When ordered Cd0.2Hg0.8Te [I-4] is calculated with PBEsol (remark: without LO-TO splitting), the highest zone-center phonon is 148 cm-1. Experimentally, Cd0.2Hg0.8Te (alloy, F-43m) has a highest zone-centre phonon of 153.7 cm⁻¹ (film, 30 K, far-infrared reflectivity).

When CuAl8 [I4/mmm] is calculated with PET-OMat-S (machine-learned potential) (remark: without LO-TO splitting), the highest zone-center phonon is 304 cm-1.

We ran MACE-MPA-0 (machine-learned potential) on CdIn2GeBi4 [I-42m] (remark: without LO-TO splitting) and found that its highest zone-center phonon is 160 cm-1.

We ran PET-OMat-S (machine-learned potential) on Rb2TlBr3 [Immm] (remark: without LO-TO splitting) and found that its highest zone-center phonon is 89 cm-1.

We ran PET-OMat-S (machine-learned potential) on Li3NbO4 [I-42m] (remark: without LO-TO splitting) and found that its highest zone-center phonon is 788 cm-1.

When Mn4Co5 [I4/mmm] is calculated with PBEsol (remark: without LO-TO splitting), the highest zone-center phonon is 298 cm-1.

We ran MACE-MPA-0 (machine-learned potential) on Ca2Rh2Zn [Immm] (remark: without LO-TO splitting) and found that its highest zone-center phonon is 198 cm-1.

We ran MEAM (force field) on Mn3CoNi12 [P4/mmm] (remark: without LO-TO splitting) and found that its highest zone-center phonon is 318 cm-1.

We ran MACE-MPA-0 (machine-learned potential) on Sc4NbGa3 [I4/mmm] (remark: without LO-TO splitting) and found that its highest zone-center phonon is 233 cm-1.

When NbW4Co5 [P4/mmm] is calculated with PBEsol (remark: without LO-TO splitting), the highest zone-center phonon is 232 cm-1.

We ran MACE-MPA-0 (machine-learned potential) on Ca2Cr2O5 [P4/mmm] (remark: not the ground state; without LO-TO splitting) and found that its highest zone-center phonon is 680 cm-1.

We ran MACE-MPA-0+D3(BJ) (machine-learned potential) on LiO2I [Cmcm] (remark: without LO-TO splitting) and found that its highest zone-center phonon is 673 cm-1.

When Sc2PbSb [Cmcm] is calculated with MACE-MPA-0 (machine-learned potential) (remark: without LO-TO splitting), the highest zone-center phonon is 211 cm-1.

When Hf5C4As [Immm] is calculated with PBEsol (remark: without LO-TO splitting), the highest zone-center phonon is 629 cm-1.

When Nb3FeCu [Fmmm] is calculated with PET-OMat-S (machine-learned potential) (remark: without LO-TO splitting), the highest zone-center phonon is 305 cm-1.

We ran MACE-MPA-0 (machine-learned potential) on TiIr4In3 [I4/mmm] (remark: without LO-TO splitting) and found that its highest zone-center phonon is 226 cm-1.

We ran r²SCAN+D3(BJ) on C2Cl16Si6 [P-1] (P = 1.5 GPa) (remark: without LO-TO splitting) and found that its highest zone-center phonon is 888 cm-1.

We ran PET-OMat-S (machine-learned potential) on NbCoSn [P-62m] (remark: without LO-TO splitting) and found that its highest zone-center phonon is 261 cm-1.

When Ta4Ni [I4/m] is calculated with PBEsol (remark: without LO-TO splitting), the highest zone-center phonon is 186 cm-1.

When BaPbIrGe2 [I4mm] is calculated with PBEsol (remark: without LO-TO splitting), the highest zone-center phonon is 218 cm-1.

We ran PET-OMat-S (machine-learned potential) on Au2CdPbS4 [Pmn21] (remark: without LO-TO splitting) and found that its highest zone-center phonon is 350 cm-1.

We ran LDA on PbSrSTe [R3m] (remark: without LO-TO splitting) and found that its highest zone-center phonon is 192 cm-1.

We ran HSE06 on Hf3NbCN3 [Amm2] (remark: without LO-TO splitting) and found that its highest zone-center phonon is 671 cm-1.

When Pb3Nb2ZrO9 [P-3m1] is calculated with PBEsol (remark: without LO-TO splitting), the highest zone-center phonon is 722 cm-1.